BiO2 [C2/c], -3% biaxial strain in the (100) plane
functional: hybrid DFT (HSE06)
lattice parameter a: 12.57 Å
unit cell dimension b: 4.966 Å
lattice parameter c: 5.506 Å
ρ: 9.719 g/cm3
mean distance to the closest neighbouring atom: 2.090 Å
shortest center-to-vertex distance in the Bi coordination polyhedron: 2.072 Å
measured: BiO2 (C2/c): a = 12.367, b = 5.118, c = 5.567 Å (powder diffraction, on the paper's own axes)